Crystal; Space group; System; experimental value; Functional; Result
tetragonal Ti₂VSn intermetallic; P4/mmm, #123; -; -; DFT (PBEsol); volume 16.5 Å³ per atom
Mg3LaY2Ir3; Amm2; (010) surface, 6.3 Å film; -; DFT (PBEsol); surface energy 1.40 J m-2
orthorhombic AgNCO; Cmcm, #63; neutral silver self-interstitial (Agᵢ), 32-atom supercell; undoped AgNCO (Cmcm): optical gap = 4.0 eV (optical); HSE06+D3(BJ); "computed maximum gap around the Fermi energy 2.422 eV; computed energy gap between occupied and unoccupied states 0.000 eV"
Ga2AlP2As; P1; neutral P vacancy (site 4 of 4), 24-atom cell, from the pure elements; -; r2SCAN-L; energy of formation 3.45 eV
LaRhPd2Al4; R-3m; neutral La vacancy, 32-atom cell, from the pure elements; -; PET-OMat-S (machine-learned potential); energy of formation 3.33 eV
orthorhombic BaAu₃In₃ intermetallic; Pmmn, #59; -; -; r2SCAN+D3(BJ)-ATM; near-Fermi-level density of states (DOS, window half-width ≈ 0.4 eV) 0.370 states/eV per atom
orthorhombic Mg₄La₂AuAg intermetallic; Amm2, #38; (110) surface plane, 8.0 Å thick layer; -; WC; near-Fermi-level density of states (DOS, window half-width ≈ 0.2 eV) 0.846 states/eV per atom
monoclinic Pt₃S₄Te₂; C2/m, #12; -; -; DFT (PBEsol); compression modulus 51 GPa